Q: What does AM05 give for the (100) surface of CsVAs2Te7 [C2] (15.9 Å film)?
A: The maximum atom-resolved spin moment is 1.749 Bohr magnetons.

Task: estimate the PBE result for O-site N (site 1 of 4) in orthorhombic lanthanum tantalate (6.25% N substitution) (remark: doubtful).
Answer: maximum atom-resolved spin moment 0.484 Bohr magnetons

Q: What does PBEsol give for KCrS2 [R-3m]?
A: The maximum atom-resolved spin moment is 2.742 Bohr magnetons.
Experimentally, it has an ordered moment of 3.04 μB (for Cr, powder neutron diffraction).

Q: What does PBEsol give for a neutral hydrogen vacancy (next to 1 Ce, 10 H and 3 Y) in trigonal Y2CeH9 [No. 164] (periodic cell with 36 atoms)?
A: The maximum atom-resolved spin moment is 0.821 Bohr magnetons.

Q: What does SCAN give for Al-site Sn (site 2 of 3) in ordered Ga$_{0.5}$Al$_{1.5}$O$_{3}$ [R3] (16.7% Sn substitution)?
A: The maximum atom-resolved spin moment is 0.351 Bohr magnetons.

Task: estimate the PBE result for Ge$_{17}$SbSi$_{15}$Sn$_{3}$ [R3m] (remark: doubtful).
Answer: maximum atom-resolved spin moment 0.002 Bohr magnetons

Task: estimate the PBEsol+U result for a sheet of MnBi2Te4.
Answer: maximum atom-resolved spin moment 4.523 Bohr magnetons

Task: estimate the LDA (VWN) result for CdCl2-type nickel iodide (remark: not the ground state).
Answer: maximum atom-resolved spin moment 1.141 Bohr magnetons
In the lab, it shows an ordered moment of 1.6 μB (for Ni, at 4.2 K).

Task: estimate the HSE06 result for a (110)-oriented slab of MnS$_{2}$Zn (t$_{film}$ ≈ 7 Å, surface ∥ parent {100}_cubic).
Answer: maximum atom-resolved spin moment 4.329 Bohr magnetons

Task: estimate the PBEsol result for O-site N (5-fold site) in BaSrTi$_{2}$O$_{6}$ (BST50) [R3m] (16.7% N substitution) (remark: doubtful).
Answer: maximum atom-resolved spin moment 0.507 Bohr magnetons

Task: estimate the PBEsol result for Cr$_{3}$GeNa$_{3}$O$_{8}$ [P2/m].
Answer: maximum atom-resolved spin moment 2.329 Bohr magnetons

Task: estimate the WC result for TiBiSc2O6 [R3].
Answer: maximum atom-resolved spin moment 0.202 Bohr magnetons

Q: What does PBE give for N substituting for O in ceria (CeO2) [Fm-3m] (12.5% N) (remark: doubtful)?
A: The maximum atom-resolved spin moment is 0.458 Bohr magnetons.

Task: estimate the r2SCAN result for MnRb$_{2}$S$_{2}$ [Ibam].
Answer: maximum atom-resolved spin moment 4.353 Bohr magnetons

Task: estimate the PBEsol result for a neutral vacancy on the Sn sublattice (site 2 of 2) in HgP$_{6}$Sn$_{3}$Zn$_{2}$ [P$\bar{4}$m2] (24-atom supercell).
Answer: maximum atom-resolved spin moment 0.000 Bohr magnetons

Task: estimate the LDA result for a neutral Ba vacancy (8-fold site) in Ba3GeO5 [I4/mcm] (36-atom cell).
Answer: maximum atom-resolved spin moment 0.493 Bohr magnetons